Computed values

HSE06 hybrid DFT run on BeZn₇In₈P₈S₈ [P1, #1] finished: E_form = -0.6 eV atom⁻¹
r2SCAN+rVV10 run on InAsO3 [R-3], (0001) surface finished: semilocal ionization energy = 6.13 eV, semi-local DFT electron affinity (EA) = 2.83 eV
r2SCAN meta-GGA run on Sr₄Ti₃O₁₀ [I4/mmm, #139], Cuᵢ defect finished: excess volume of the cell with one added Cu atom over the pristine cell = 14.8 Å3, net cell magnetic moment change ΔM for one added Cu atom = 0.00 μ_B
r2SCAN+U run on zircon-type neodymium chromate(V) (remark: 4f moments left out) finished: magnetic moment per atom = 0.0 μB/atom
DFT (PBEsol) run on YZrSn [P4/nmm, #129] finished: magnetic moment per atom = 0.0 μB/atom
r2SCAN meta-GGA run on La₂Cu₅Ga₃ [P4mm, #99] finished: min ω_opt(Γ) = -48 cm^-1, highest Γ-point phonon frequency without LO–TO splitting = 227 cm^-1
r2SCAN meta-GGA run on sodium indium tungstate [P2/c, #13] finished: incompressibility = 94 GPa
r2SCAN meta-GGA run on YAgW₂O₈ [C2/m, #12] finished: volume = 13 Å^3/atom
DFT (PBEsol) run on ordered Zr₀.₂₅Ti₀.₇₅ [P6₃/mmc, #194], (112̄1) surface finished: E_surf = 2.1 J m⁻²
r2SCAN meta-GGA run on KSr2Si4O10F [P-1] finished: theoretical E_gap = 5.5 eV
r2SCAN meta-GGA run on ordered Ba₀.₅Sr₀.₅HfO₃ [Fm3̄m, #225] finished: magnetic moment per atom = 0.0 μB/atom
r2SCANh run on stannite-type Cu₂HgGeTe₄ finished: theoretical E_g^dir = 0.39 eV, theoretical density = 6.63 g/cc, energy above the convex hull of competing phases = -9 meV per atom [experiment: density 6.743 g/cm³ (tetragonal, calculated from X-ray cell)]
r2SCAN meta-GGA run on Ti₄AlBi₂ [I4/mcm, #140] finished: largest atomic magnetic moment = 0.73 μ_B, saturation magnetic polarisation J_s = 0.31 T, abs((N_↑ − N_↓)/(N_↑ + N_↓)) at E_F = 18 %, magnetic energy difference ΔE = E_other − E_FM (lowest-energy other order) = 8 meV per magnetic atom
r2SCAN+U+rVV10 run on 2H-silver cobalt oxide, (112̄0) surface, spin polarisation off finished: E_surf = 2.0 J m⁻²
the study of a defect (r2SCAN, against HSE06's band edges, with one trapped carrier's self-interaction removed) run on ordered PbZr₀.₈Ti₀.₂O₃ [Cm, #8], Lu_Zr defect finished: defect formation energy E_f (E_F at midgap, most favorable chemical potentials) = 0.08 eV
r2SCAN meta-GGA run on Aurivillius-phase strontium bismuth niobate [Cmc2₁, #36], (011) surface (remark: perhaps lowered by a distortion) finished: E_surf = 0.9 J m⁻²
r2SCAN meta-GGA run on FeNi₇ [P4/mmm, #123] finished: incompressibility = 214 GPa
r2SCAN+rVV10 run on BaErAl3SiO3N4 [P63mc] finished: E_form = -2.4 eV atom⁻¹
r2SCAN meta-GGA run on Zr₃Cu₄Si₂ [P6̄2m, #189] finished: E_form = -0.6 eV atom⁻¹
QSGW run on aluminum antimonide [F4̄3m, #216] finished: minimum direct band gap (QSGW) = 2.74 eV [experiment: smallest direct gap 2.3 eV]
r2SCAN meta-GGA run on FeGa [P6/mmm], (0001) surface finished: E_surf = 1.8 J m⁻²
r2SCAN meta-GGA run on Ti2BeSi2 [P4/mbm], (201) surface (remark: on (201), with the saddle 0.39 eV below the gas) finished: dissociative adsorption barrier of gas-phase H₂O (r2SCAN) = 0.00 eV
r2SCANh run on Sr7Mg16MnP16 [Cm] finished: E_form = -1.1 eV atom⁻¹
r2SCAN+rVV10 run on Cu₂CdGeTeS₃ [Cm, #8] finished: area fraction of the dominant facet family in the Wulff shape = 19 %
the study of a defect (r2SCAN, against HSE06's band edges) run on SrZn2O3 [Immm], interstitial H finished: defect formation energy E_f (E_F at midgap, most favorable chemical potentials) = 0.33 eV
r2SCAN meta-GGA run on WFe₂B₄ [Immm, #71] finished: incompressibility = 270 GPa
r2SCAN+rVV10 run on Tl₂GeTeO₆ [R3, #146] finished: volume = 16 Å^3/atom
r2SCAN+rVV10 run on Cs₃Au₃Bi₂ [R3̄m, #166] finished: magnetic moment per atom = 0.0 μB/atom
r2SCAN+rVV10 run on Zr₃Si [P4₂/n, #86], (001) surface finished: E_surf = 2.1 J m⁻²
HSE06 hybrid DFT run on ordered In₀.₅GaAl₀.₅O₃ [Pna2₁, #33] finished: E_form = -2.1 eV atom⁻¹
r2SCAN meta-GGA run on TlHgSe [P21/c], (201) surface finished: E_surf = 0.2 J m⁻²
r2SCAN meta-GGA run on Mn2Pt5Ge [Pbam] finished: magnetic moment per atom = 0.0 μB/atom